Calculated properties

[GGA-PBEsol] ZrSiC2 (No. 186) (remark: doubtful): direction-averaged optical dielectric constant = 14.60, directionally averaged long-wavelength refractive index = 3.820
[GGA-PBEsol] Ga6PN5 (P31m): direction-averaged optical dielectric constant = 7.073, directionally averaged long-wavelength refractive index = 2.659
[GGA-PBE] behierite (BTaO4): direction-averaged optical dielectric constant = 5.177, directionally averaged long-wavelength refractive index = 2.275, extraordinary minus ordinary refractive index = 0.000
[GGA-PBEsol] YScAl2N4 (Pmm2) (remark: doubtful): direction-averaged optical dielectric constant = 8.331, directionally averaged long-wavelength refractive index = 2.886
[GGA-PBEsol] Hf3Si3N8 (No. 146): direction-averaged optical dielectric constant = 6.713, directionally averaged long-wavelength refractive index = 2.591, extraordinary minus ordinary refractive index = -0.068
[GGA-PBE] Al6P3SbAs2 (No. 5) (remark: doubtful): direction-averaged optical dielectric constant = 9.348
[GGA-PBEsol] cubic BaTiO3 (No. 221): direction-averaged optical dielectric constant = 6.768, directionally averaged long-wavelength refractive index = 2.602, extraordinary minus ordinary refractive index = 0.000 [experiment: refractive index = 2.4 (cubic perovskite, single crystal, paraelectric phase); BaTiO3 (P4mm): size of the birefringence = 0.064 (single crystal, at 600 nm); BaTiO3 (tetragonal perovskite, P4mm): electronic permittivity = 5.3 (single crystal, ellipsometry)]
[GGA-PBE] BaSrHfTiO6 (No. 47): direction-averaged optical dielectric constant = 5.373, directionally averaged long-wavelength refractive index = 2.318
[GGA-PBEsol] vacancy-ordered double perovskite Cs2PtCl6 (Fm-3m): direction-averaged optical dielectric constant = 3.237, directionally averaged long-wavelength refractive index = 1.799, extraordinary minus ordinary refractive index = 0.000 [experiment: refractive index = 1.757 (cubic I1_1, at 589 nm)]
[GGA-PBE] ilmenite-type KSbO3: direction-averaged optical dielectric constant = 3.215, directionally averaged long-wavelength refractive index = 1.793, extraordinary minus ordinary refractive index = -0.207
[GGA-PBEsol] Li2CO3 (No. 12): direction-averaged optical dielectric constant = 2.688, directionally averaged long-wavelength refractive index = 1.639 [experiment: Li2CO3 (monoclinic, C2/c): refractive index = 1.43 (at 589 nm, lower of two listed values)]
[GGA-PBE] Hf2TiGeO8 (No. 47): direction-averaged optical dielectric constant = 5.462, directionally averaged long-wavelength refractive index = 2.337
[GGA-PBEsol] HfMoN2O2 (No. 12) (remark: doubtful): direction-averaged optical dielectric constant = 8.403, directionally averaged long-wavelength refractive index = 2.899
[GGA-PBEsol] K3NaTeSeO6 (No. 143): direction-averaged optical dielectric constant = 2.908, directionally averaged long-wavelength refractive index = 1.705, extraordinary minus ordinary refractive index = -0.067
[GGA-PBE] Be2SeS (P-4m2): direction-averaged optical dielectric constant = 5.639, directionally averaged long-wavelength refractive index = 2.375, extraordinary minus ordinary refractive index = 0.000
[GGA-PBEsol] SnGeO4 (Pnc2): direction-averaged optical dielectric constant = 4.800, directionally averaged long-wavelength refractive index = 2.191